Compound	Space group	System	Method	Remark	Result	expt.
SrFe2ZrO6	P4/mmm	-	DFT-LDA	-	density of states within about 0.2 eV of the Fermi level 0.566 states/eV per atom; spin polarisation near the Fermi level -53.48 %; largest spin moment on one atom 1.692 μB	-
tin lead germanide (SnPbGe2)	P-4m2	-	DFT-LDA	-	density of states within about 0.2 eV of the Fermi level 0.118 states/eV per atom	-
SrNb2C2	P2/m	+1% biaxial strain in the (010) plane	DFT (PBEsol)	-	density of states within about 0.2 eV of the Fermi level 0.634 states/eV per atom; energy relative to the unstrained cell 2.624 meV/atom; mean in-plane stress, positive in tension 2.482 GPa	-
indium nickel bismuth antimonide (InNi2BiSb2)	R3m	lattice fixed to that of InAu2BiSb2	DFT (PBE)	doubtful	density of states within about 0.2 eV of the Fermi level 0.575 states/eV per atom	-
lanthanum titanium silicide (LaTiSi2)	Pmn21	biaxially strained by +0.5% in the (001) plane	DFT (PBE)	-	density of states within about 0.2 eV of the Fermi level 0.704 states/eV per atom; energy relative to the unstrained cell 0.591 meV/atom; mean in-plane stress, positive in tension 1.018 GPa	-
niobium molybdenum carbide (NbMoC2)	Pmm2	under biaxial strain of +1% in the (001) plane, other dimensions fixed	DFT (r2SCAN)	-	density of states within about 0.2 eV of the Fermi level 0.625 states/eV per atom; mean Fermi velocity 3.662 10⁵ m/s; energy relative to the unstrained cell 5.424 meV/atom; mean in-plane stress, positive in tension 7.698 GPa	-
Hf4CN3	Pm-3m	+1% biaxial strain in the (001) plane, other dimensions held	DFT-LDA	-	density of states within about 0.2 eV of the Fermi level 0.277 states/eV per atom	-
Fe2PtPd2Ni3	Pmm2	-	DFT (PBE)	-	density of states within about 0.2 eV of the Fermi level 0.845 states/eV per atom; spin polarisation near the Fermi level -61.01 %; largest spin moment on one atom 3.147 μB	-
rock salt ZrC	Fm-3m	-	DFT (PBE)	-	density of states within about 0.2 eV of the Fermi level 0.153 states/eV per atom; mean Fermi velocity 5.657 10⁵ m/s; shear modulus (Hill average) 166.1 GPa; Young's modulus (Hill average) 401.5 GPa; elastic constant C11 471.1 GPa; elastic constant C12 109.1 GPa	shear modulus = 162 GPa, Young's modulus = 406.7 GPa (cubic, ceramic, ASTM E1876 dynamic Young's modulus measurement), C11 = 472 GPa (rock salt, single crystal), C12 = 100 GPa (roughly, at room temperature, from phonon dispersion curves)
AuCuSn2 intermetallic	Imm2	-0.5% uniaxial strain parallel to [010]	optB88-vdW	-	density of states within about 0.2 eV of the Fermi level 0.345 states/eV per atom; energy relative to the unstrained cell 0.149 meV/atom; uniaxial stress, positive in tension -0.488 GPa	-
YSc3Sb4	R-3m	-	optB88-vdW	-	density of states within about 0.2 eV of the Fermi level 0.164 states/eV per atom	-
titanium tantalum niobium carbide (TiTa3Nb2C3)	Cm	-	DFT (PBEsol)	-	density of states within about 0.2 eV of the Fermi level 0.325 states/eV per atom	-
Hf2NCl	P-6m2	-	DFT-LDA	-	density of states within about 0.2 eV of the Fermi level 0.313 states/eV per atom; mean Fermi velocity 4.286 10⁵ m/s	-
B2 NiAl	-	biaxially strained by +1.5% in the (001) plane	DFT (PBEsol)	-	density of states within about 0.2 eV of the Fermi level 0.419 states/eV per atom; mean Fermi velocity 7.303 10⁵ m/s; mean in-plane stress, positive in tension 2.463 GPa	-
FeB-type TiSi	Pnma	+2.4% biaxial strain in the (100) plane	DFT (PBEsol)	-	density of states within about 0.2 eV of the Fermi level 0.334 states/eV per atom	-
ScRuFe2O6	R3	-	DFT (PBE)	-	density of states within about 0.2 eV of the Fermi level 0.428 states/eV per atom; spin polarisation near the Fermi level -77.51 %; largest spin moment on one atom 3.609 μB	-
CoAg intermetallic	Pmm2	lattice fixed to that of CoCu	SCAN	-	density of states within about 0.2 eV of the Fermi level 0.643 states/eV per atom; spin polarisation near the Fermi level -62.73 %; largest spin moment on one atom 1.745 μB	-
niobium molybdenum nitride (NbMoN2)	P-3m1	-	revTPSS	-	density of states within about 0.2 eV of the Fermi level 0.401 states/eV per atom	-
barium manganese nickel oxide (Ba2MnNiO6)	P4/mmm	+1% axial strain along [110] at fixed cross-section	DFT (PBE)	-	density of states within about 0.2 eV of the Fermi level 0.962 states/eV per atom; spin polarisation near the Fermi level 1.28 %; largest spin moment on one atom 2.397 μB; energy relative to the unstrained cell 0.877 meV/atom; uniaxial stress, positive in tension 2.482 GPa	-
titanium niobium nitride (Ti2NbN3)	P-3m1	-0.75% uniaxial strain parallel to [0001]	DFT (PBE)	-	density of states within about 0.2 eV of the Fermi level 0.450 states/eV per atom; energy relative to the unstrained cell 0.646 meV/atom; uniaxial stress, positive in tension -2.504 GPa	-
In4Sb3N	P-43m	-	LAK	-	density of states within about 0.2 eV of the Fermi level 0.366 states/eV per atom	-
NbCrCN	P3m1	biaxially strained by +1% in the (11-20) plane	WC	-	density of states within about 0.2 eV of the Fermi level 0.220 states/eV per atom	-
WGeSi	Cmmm	-	DFT (PBE)	-	density of states within about 0.2 eV of the Fermi level 0.196 states/eV per atom	-
shandite-type Ni3Sn2S2	R-3m	biaxially strained by +0.5% in the (10-10) plane	DFT (PBEsol)	-	density of states within about 0.2 eV of the Fermi level 0.516 states/eV per atom; energy relative to the unstrained cell 0.373 meV/atom; mean in-plane stress, positive in tension 0.775 GPa	-